Relaxed structures from a DFT study of interstitial C in ZrO2 (P42/nmc)

They can include metastable forms and reference structures, such as a clean host or a free molecule. Learned potentials proposed many of the starting structures, and made any amorphous part.

A periodic cell (CO40Zr20, charge +1, net moment 1 μB), relaxed in HSE06 with forces of up to 0.29 eV/Å left:
61
Lattice="3.6008 7.2017 -5.2272 3.6008 7.2017 5.2272 7.2017 -3.6008 -5.2272" pbc="T T T"
O 9.937 2.652 -8.096
O 8.112 4.404 -7.53
Zr 6.306 4.421 -6.532
Zr 9.91 4.539 -6.482
O 6.246 2.665 -5.461
O 9.931 2.709 -5.485
O 6.262 6.223 -5.515
O 13.654 10.007 -5.485
O 9.912 6.331 -5.416
O 4.451 4.47 -4.954
O 8.058 8.081 -4.977
O 8.017 0.932 -4.863
O 8.117 4.501 -4.923
O 11.778 8.145 -4.907
Zr 11.758 6.319 -3.957
Zr 4.492 2.654 -3.941
Zr 8.064 2.725 -3.89
Zr 4.535 6.223 -3.895
Zr 8.14 6.311 -3.879
Zr 8.131 9.854 -3.853
Zr 11.703 9.909 -3.852
Zr 8.017 -0.766 -3.644
O 9.829 2.525 -2.897
O 2.705 2.642 -2.909
O 6.327 6.316 -2.899
O 6.31 9.888 -2.877
O 6.216 -0.948 -2.766
O 6.288 2.725 -2.831
O 9.975 6.277 -2.823
O 9.9 9.868 -2.836
O 4.533 0.88 -2.4
O 4.527 4.555 -2.378
O 8.147 4.511 -2.312
O 4.474 8.113 -2.33
O 8.137 8.061 -2.331
O 11.726 8.142 -2.293
O 8.125 11.671 -2.346
O 8.047 0.826 -2.235
Zr 2.741 0.645 -1.513
Zr 2.761 4.606 -1.357
Zr 6.337 4.455 -1.28
Zr 9.97 4.589 -1.339
Zr 9.956 8.043 -1.257
Zr 6.3 8.09 -1.3
Zr 6.344 11.767 -1.269
Zr 6.242 0.91 -1.232
C 1.332 2.173 -0.551
O 2.59 2.636 -0.339
O 6.208 6.249 -0.284
O 6.267 9.909 -0.295
O 6.268 2.672 -0.21
O 9.676 6.281 -0.173
O 4.37 4.383 0.24
O 1.13 1.045 0.313
O 8.002 4.445 0.293
O 4.489 8.107 0.266
O 7.977 8.085 0.27
Zr 4.438 6.253 1.27
Zr 8.096 6.26 1.262
O 6.328 6.23 2.323
O 4.466 7.771 2.786

A periodic cell (CO40Zr20, charge -1, net moment 1 μB), relaxed in HSE06:
61
Lattice="3.6008 7.2017 -5.2272 3.6008 7.2017 5.2272 7.2017 -3.6008 -5.2272" pbc="T T T"
O 9.933 2.621 -8.143
O 8.068 4.221 -7.304
Zr 6.163 4.452 -6.596
Zr 9.854 4.465 -6.399
O 9.937 2.577 -5.475
O 9.941 6.322 -5.483
O 6.405 2.735 -5.4
O 6.701 6.105 -5.441
O 8.139 0.752 -4.981
O 4.453 4.506 -4.975
O 8.163 8.064 -4.975
O 11.6 8.154 -4.936
O 8.483 4.418 -4.644
Zr 8.182 2.549 -3.968
Zr 11.771 6.289 -4.022
Zr 8.061 9.895 -4
Zr 7.962 -0.988 -3.833
Zr 4.669 2.8 -3.822
Zr 8.159 6.264 -3.826
Zr 11.654 9.963 -3.828
Zr 4.564 6.25 -3.738
O 2.775 3.058 -3.135
O 6.254 9.663 -3.108
O 6.182 -0.946 -2.83
O 6.454 2.754 -2.809
O 9.934 2.81 -2.825
O 6.323 6.391 -2.833
O 10.02 6.353 -2.842
O 9.77 9.925 -2.82
O 8.132 0.85 -2.378
O 4.523 0.987 -2.409
O 4.624 4.539 -2.298
O 4.418 8.085 -2.304
O 8.13 8.059 -2.344
O 11.662 8.241 -2.305
O 7.953 11.7 -2.338
O 8.131 4.806 -2.102
Zr 10.076 4.612 -1.473
Zr 2.701 4.449 -1.405
Zr 6.285 8.195 -1.391
Zr 9.89 8.132 -1.314
Zr 2.852 0.712 -1.249
Zr 6.343 0.918 -1.226
Zr 6.208 11.936 -1.183
Zr 6.387 4.563 -1.137
O 0.848 -0.277 -0.563
O 2.95 2.651 -0.51
O 6.027 9.992 -0.499
O 9.341 2.905 -0.316
O 6.248 2.698 -0.238
O 9.687 6.357 -0.221
O 6.275 6.456 -0.214
C 0.875 0.849 0.152
O 4.414 8.077 0.246
O 8.016 8.312 0.235
O 4.595 4.54 0.323
O 7.694 4.619 0.61
Zr 8.059 6.492 1.231
Zr 4.53 6.322 1.295
O 6.309 6.258 2.451
O 4.729 8.305 2.714

A periodic cell (CO40Zr20, charge -2), relaxed in HSE06:
61
Lattice="3.6008 7.2017 -5.2272 3.6008 7.2017 5.2272 7.2017 -3.6008 -5.2272" pbc="T T T"
O 9.926 2.641 -8.142
O 8.051 4.197 -7.269
Zr 6.133 4.451 -6.591
Zr 9.844 4.458 -6.401
O 9.943 2.567 -5.471
O 9.946 6.319 -5.49
O 6.415 2.736 -5.389
O 6.728 6.054 -5.411
O 8.15 0.728 -4.985
O 4.438 4.493 -4.98
O 8.165 8.048 -4.952
O 11.587 8.161 -4.924
O 8.528 4.404 -4.604
Zr 8.186 2.516 -3.968
Zr 11.755 6.281 -4.044
Zr 8.048 9.908 -4.025
Zr 7.936 -1.077 -3.882
Zr 4.666 2.807 -3.792
Zr 8.156 6.249 -3.797
Zr 4.537 6.296 -3.799
Zr 11.641 9.968 -3.818
O 2.753 3.093 -3.164
O 6.253 9.652 -3.135
O 6.158 -0.97 -2.827
O 6.463 2.774 -2.808
O 9.928 2.804 -2.814
O 6.302 6.39 -2.839
O 10.034 6.362 -2.829
O 9.753 9.925 -2.819
O 8.118 0.869 -2.368
O 4.514 1 -2.405
O 4.625 4.546 -2.3
O 8.128 8.04 -2.327
O 4.412 8.088 -2.33
O 11.657 8.272 -2.294
O 7.931 11.69 -2.342
O 8.142 4.833 -2.056
Zr 2.709 4.453 -1.419
Zr 10.108 4.599 -1.425
Zr 6.28 8.199 -1.411
Zr 9.894 8.133 -1.309
Zr 2.774 0.687 -1.179
Zr 6.317 0.919 -1.235
Zr 6.196 11.945 -1.184
Zr 6.381 4.583 -1.132
O 0.897 -0.321 -0.665
O 3.067 2.697 -0.55
O 6 9.991 -0.527
O 9.351 2.901 -0.293
O 6.249 2.703 -0.245
O 9.7 6.366 -0.206
O 6.294 6.479 -0.21
C 0.94 0.849 0.115
O 4.411 8.07 0.214
O 8.02 8.332 0.239
O 4.644 4.572 0.341
O 7.693 4.629 0.636
Zr 8.047 6.518 1.248
Zr 4.529 6.345 1.313
O 6.307 6.24 2.463
O 4.728 8.3 2.663

A periodic cell (CO40Zr20, charge +1, net moment 1 μB), relaxed in DD-RSH-CAM with forces of up to 0.33 eV/Å left:
61
Lattice="3.6008 7.2017 -5.2272 3.6008 7.2017 5.2272 7.2017 -3.6008 -5.2272" pbc="T T T"
O 9.943 2.648 -8.106
O 8.117 4.393 -7.513
Zr 6.305 4.415 -6.537
Zr 9.916 4.544 -6.48
O 6.242 2.667 -5.472
O 9.931 2.711 -5.498
O 6.256 6.22 -5.532
O 13.662 10.016 -5.498
O 9.917 6.332 -5.427
O 8.071 8.077 -4.959
O 4.446 4.469 -4.939
O 8.118 4.504 -4.911
O 11.781 8.152 -4.893
O 7.996 0.934 -4.838
Zr 11.766 6.326 -3.969
Zr 4.492 2.652 -3.943
Zr 8.059 2.729 -3.886
Zr 4.535 6.217 -3.901
Zr 8.147 6.314 -3.875
Zr 8.134 9.851 -3.853
Zr 11.704 9.912 -3.842
Zr 8.028 -0.764 -3.625
O 9.823 2.512 -2.913
O 2.705 2.638 -2.928
O 6.328 6.317 -2.919
O 6.321 9.89 -2.879
O 6.213 -0.955 -2.778
O 6.285 2.723 -2.84
O 9.985 6.272 -2.84
O 9.902 9.871 -2.844
O 4.534 0.88 -2.387
O 4.535 4.555 -2.366
O 8.149 4.508 -2.301
O 4.482 8.119 -2.313
O 8.145 8.057 -2.317
O 11.73 8.159 -2.276
O 8.129 11.674 -2.333
O 8.048 0.815 -2.21
Zr 2.731 0.635 -1.523
Zr 2.77 4.612 -1.36
Zr 6.343 4.452 -1.278
Zr 9.967 4.593 -1.347
Zr 9.961 8.041 -1.253
Zr 6.308 8.092 -1.297
Zr 6.349 11.774 -1.269
Zr 6.236 0.913 -1.23
C 1.329 2.173 -0.546
O 2.579 2.632 -0.356
O 6.207 6.25 -0.301
O 6.262 9.913 -0.31
O 6.259 2.674 -0.222
O 9.644 6.279 -0.205
O 1.132 1.06 0.321
O 4.363 4.377 0.252
O 7.988 4.442 0.312
O 4.489 8.11 0.275
O 7.97 8.088 0.282
Zr 4.435 6.256 1.268
Zr 8.101 6.261 1.257
O 6.329 6.235 2.306
O 4.457 7.746 2.795

A periodic cell (CO40Zr20, charge -1, net moment 1 μB), relaxed in DD-RSH-CAM with forces of up to 0.14 eV/Å left:
61
Lattice="3.6008 7.2017 -5.2272 3.6008 7.2017 5.2272 7.2017 -3.6008 -5.2272" pbc="T T T"
O 9.93 2.612 -8.151
O 8.072 4.231 -7.313
Zr 6.172 4.449 -6.596
Zr 9.854 4.46 -6.392
O 9.933 2.574 -5.485
O 6.709 6.112 -5.465
O 9.937 6.316 -5.494
O 6.401 2.73 -5.418
O 8.136 0.753 -4.964
O 4.46 4.509 -4.959
O 8.168 8.064 -4.961
O 11.594 8.15 -4.92
O 8.465 4.414 -4.654
Zr 8.181 2.55 -3.963
Zr 11.768 6.285 -4.02
Zr 8.067 9.893 -4.003
Zr 7.967 -0.984 -3.824
Zr 4.664 2.802 -3.826
Zr 8.156 6.262 -3.829
Zr 11.656 9.961 -3.834
Zr 4.56 6.245 -3.731
O 2.773 3.048 -3.129
O 6.259 9.676 -3.101
O 10.016 6.344 -2.858
O 6.186 -0.938 -2.842
O 6.447 2.747 -2.828
O 9.937 2.812 -2.836
O 6.326 6.398 -2.845
O 9.774 9.928 -2.838
O 8.131 0.848 -2.365
O 4.53 0.984 -2.394
O 4.625 4.544 -2.282
O 4.418 8.084 -2.279
O 8.129 8.065 -2.338
O 11.661 8.231 -2.295
O 7.96 11.709 -2.319
O 8.126 4.791 -2.11
Zr 10.067 4.615 -1.474
Zr 2.702 4.447 -1.408
Zr 6.287 8.195 -1.391
Zr 2.858 0.717 -1.26
Zr 9.887 8.132 -1.319
Zr 6.343 0.917 -1.218
Zr 6.207 11.927 -1.188
Zr 6.388 4.566 -1.131
O 0.848 -0.261 -0.54
O 2.961 2.654 -0.511
O 6.033 9.991 -0.494
O 6.248 2.699 -0.25
O 9.34 2.893 -0.332
O 9.672 6.367 -0.242
O 6.275 6.456 -0.228
C 0.867 0.858 0.166
O 8.012 8.312 0.248
O 4.603 4.54 0.338
O 4.406 8.074 0.262
O 7.708 4.619 0.6
Zr 8.062 6.491 1.228
Zr 4.532 6.321 1.296
O 6.308 6.267 2.435
O 4.724 8.307 2.731

A periodic cell (CO40Zr20, charge -2), relaxed in DD-RSH-CAM with forces of up to 0.15 eV/Å left:
61
Lattice="3.6008 7.2017 -5.2272 3.6008 7.2017 5.2272 7.2017 -3.6008 -5.2272" pbc="T T T"
O 9.925 2.629 -8.15
O 8.053 4.204 -7.276
Zr 6.142 4.448 -6.591
Zr 9.843 4.454 -6.395
O 9.94 2.565 -5.481
O 9.945 6.314 -5.501
O 6.412 2.731 -5.408
O 6.735 6.061 -5.432
O 8.149 0.731 -4.967
O 4.446 4.496 -4.964
O 8.169 8.05 -4.937
O 11.583 8.159 -4.91
O 8.512 4.403 -4.611
Zr 8.183 2.52 -3.966
Zr 11.752 6.28 -4.042
Zr 8.05 9.906 -4.027
Zr 7.941 -1.079 -3.88
Zr 4.661 2.809 -3.795
Zr 8.151 6.249 -3.799
Zr 4.532 6.292 -3.795
Zr 11.646 9.966 -3.821
O 2.752 3.082 -3.159
O 6.255 9.665 -3.126
O 6.3 6.395 -2.851
O 6.163 -0.966 -2.839
O 6.456 2.77 -2.826
O 9.931 2.802 -2.826
O 10.028 6.358 -2.845
O 9.756 9.926 -2.836
O 8.113 0.873 -2.355
O 4.52 0.996 -2.391
O 4.625 4.549 -2.285
O 8.126 8.044 -2.315
O 4.411 8.087 -2.313
O 11.656 8.265 -2.286
O 7.937 11.693 -2.323
O 8.138 4.822 -2.062
Zr 2.708 4.451 -1.423
Zr 10.101 4.601 -1.424
Zr 6.28 8.198 -1.412
Zr 9.893 8.131 -1.313
Zr 2.777 0.693 -1.185
Zr 6.314 0.92 -1.227
Zr 6.195 11.935 -1.19
Zr 6.384 4.586 -1.127
O 0.901 -0.307 -0.655
O 3.071 2.701 -0.547
O 6.006 9.989 -0.522
O 6.25 2.706 -0.257
O 9.358 2.891 -0.305
O 9.693 6.375 -0.222
O 6.294 6.48 -0.222
C 0.938 0.854 0.119
O 4.405 8.068 0.226
O 8.017 8.332 0.255
O 4.651 4.573 0.357
O 7.707 4.628 0.627
Zr 8.05 6.516 1.246
Zr 4.53 6.346 1.314
O 6.305 6.249 2.45
O 4.721 8.301 2.675
